Simulation summary

When Ta5VIrSb (space group Pmm2, orthorhombic) is calculated with SevenNet-l3i5 (machine-learned potential), the lowest optical phonon at the zone centre (negative if imaginary) is 30.79 cm⁻¹.

Experiment gives InSe (P63/mmc) at ambient pressure a band gap of 1.27 eV (300 K, optical absorption). When β-InSe (space group P63/mmc) (at 0.5 GPa) is calculated with DFT (LDA), the theoretical smallest direct gap is 0.257 eV.

When MgAl2P2 (space group P6_3/mmc, hexagonal) is calculated with DFT-r2SCAN, the volume is 19.4 Å³ per atom.

We ran DFT-PBEsol on Ba2PrRuO6 (space group P4/mmm, tetragonal) (+4.5% uniaxial strain along [100]) (remark: doubtful: the run may have ended in a false, metastable or unconverged electronic or spin state) and found that its volume is 14.7 Å³ per atom.

We ran DD-r²SCANH on Ba3ZnO4 (space group Amm2, orthorhombic) and found that its theoretical band gap is 3.73 eV.

We ran PET-OMat-S (machine-learned potential) on Mn6O (space group P-31m, trigonal) (remark: doubtful: it relaxed to a cell whose proportions differ from the given one's by over 8%) and found that its shear modulus (Hill average) is 32.94 GPa, its Young's modulus (Hill average) is 82.78 GPa, its elastic constant C11 is 104.8 GPa, its elastic constant C12 is 48.87 GPa, its elastic constant C13 is 18.12 GPa and its elastic constant C33 is 130.1 GPa.

When Nb2Ru3IrCo2 (space group Pmm2, orthorhombic) (at 15 GPa) is calculated with DFT-r2SCAN, the volume is 13.1 Å³ per atom.

When BaSCl (space group C2/m, monoclinic) is calculated with DFT (LDA), the electron effective mass is 1.02 electron masses.